Simulation summary

With DFT-PBE, we obtain for Ga5CoTi (P4/mmm) (under 3 GPa) a density of states within about 0.2 eV of the Fermi level of 0.404 states/eV per atom. Calculations on Al2CuCo2 (P3m1) with DFT-PBE yield a volume of 13.3 Å³ per atom. Calculations on hcp Ni (P63/mmc) (+1.6% uniaxial strain along [1-100]) with MEAM (force field) yield an energy relative to the unstrained cell of 2.253 meV/atom and a uniaxial stress, positive in tension of 4.089 GPa. With rigid-ion Morse (force field), we obtain for MgZnSnO4 (Imma) (+3% biaxial strain in the (001) plane) a volume of 11.7 Å³ per atom. Calculations on Sn3Cd4Ni3 (Im-3m) with DFT-PBE yield a volume of 19.7 Å³ per atom. With LDA (VWN), we obtain for Bi3Ba (Pm-3m) a density of states within about 0.2 eV of the Fermi level of 0.559 states/eV per atom and a mean Fermi velocity of 8.160 10⁵ m/s. Calculations on ZnPd2Ni (P4/mmm) with DFT-PBEsol (remark: doubtful) yield a magnetic moment of 0.08 μB per atom. Calculations on a 2D sheet of P2Se3 with DFT-PBEsol yield an electron effective mass of 0.88 electron masses. Calculations on Zr2SrBaO6 (Pmm2) (biaxial ε_∥ = -0.75%, (001) plane) with DFT-PBE yield an electron effective mass of 0.62 electron masses. With DFT-r2SCAN, we obtain for NiFe (R-3m) a density of states within about 0.4 eV of the Fermi level of 0.824 states/eV per atom, a spin polarisation near the Fermi level of -69.73 % and a largest spin moment on one atom of 2.774 μB. As measured, NiFe (alloy, Fm-3m) has an ordered moment of 2.6 μB (for Fe, neutron diffuse scattering). Calculations on Ge5Si3 (P3m1) (-0.8% axial strain in the [1-100] direction) with GFN1-xTB (tight binding) yield a volume of 23.3 Å³ per atom. With PBE+D3(BJ), we obtain for TiSe2 (P-3m1) (in the unit cell of SnSe2) (remark: doubtful) a density of states within about 0.2 eV of the Fermi level of 0.300 states/eV per atom. Calculations on Sn3ZnO4 (P4mm) (under 3 GPa) with HSE06@PBE yield a theoretical band gap of 0.81 eV. With DFT-PBE, we obtain for B2 FeCo (+2.4% axial strain in the [001] direction) a volume of 11.7 Å³ per atom. In experiments on unstrained FeCo (Pm-3m), the volume is 11.66 Å³/atom (diffraction). Calculations on W5Ti2 (Fmmm) (+2% axial strain in the [100] direction) with DFT-PBEsol yield a volume of 15.8 Å³ per atom. Calculations on YLa3O6 (R-3) (biaxial ε_∥ = -1%, (0001) plane) with LDA (VWN) yield a theoretical band gap of 3.62 eV.